When tetragonal Al4SiTe4 [I-4] is calculated with PBE, averaged at 300 K, the average hole effective mass is 0.60 m_e.

We ran r2SCAN+D4 on monoclinic ZnWO4 and found that its volume per atom is 10.9 Å^3/atom. Experimentally, it has a volume of 11.03 Å³/atom (diffraction).

When β-HfNI is calculated with r2SCAN+D4, the volume per atom is 20.9 Å^3/atom.

When rhombohedral ErNb4C5 [R-3m] is calculated with r²SCAN (remark: 4f moments left out), the net spin moment is 0.00 Bohr magnetons per atom.

When orthorhombic RaHgTeS [Cmc2_1] is calculated with an optimally tuned hybrid (PBE-based, with a spin-orbit correction), the computed Eg,dir − Eg,fund (OT hybrid functional) is 0.00 eV.

We ran r²SCAN on tetragonal Cu10ZnNiTe8 [P-4] and found that its volumetric mass density is 7.19 g cm⁻³, its decomposition energy (negative if stable) is 59 meV/atom, its cohesive energy is 3.25 eV per atom and its DOS at the Fermi level is 0.67 per eV per atom.

We ran r2SCAN, from the optical spectrum on tetragonal Ca2Au3 [I4/mmm] and found that its plasma frequency ωp of the free electrons is 4.43 eV.

When orthorhombic NaAuSe [Cmme] is calculated with r2SCAN+rVV10, the lowest optical phonon frequency at Γ is 46 1/cm and the highest zone-centre phonon wavenumber with the longitudinal-optical (LO) correction is 258 1/cm.

When tetragonal Pt4Cd2Si [P4/mmm] is calculated with r²SCAN, the minimum eigenvalue of the electron-phonon resistivity tensor ρe-ph at 300 K is 4.60 μΩ·cm, the maximum-to-minimum directional resistivity ratio is 1.60, the phonon contribution to the resistivity at 77 K (Ziman formula, r2SCAN meta-GGA) is 1.16 μΩ·cm, the temperature coefficient of the phonon-limited resistivity at 300 K in r2SCAN is 0.355 % per K, the Drude momentum relaxation time at T = 300 K calculated with r²SCAN is 21.6 fs and the r2SCAN plasma frequency is 6.08 eV.

When tetragonal Sr2CuInO3S [P4/nmm] is calculated with r²SCAN, the volumetric mass density is 5.55 g cm⁻³, the decomposition energy (negative if stable) is 68 meV/atom and the cohesive energy is 4.72 eV per atom.

When orthorhombic Cs2KAlP2 [Ibam] is calculated with r2SCAN+rVV10, the shear modulus of elasticity is 12.7 GPa and the E-modulus is 31.5 GPa.

We ran r²SCAN on tetragonal CaZnSn2P4 [I-4] and found that its net spin moment is 0.00 Bohr magnetons per atom.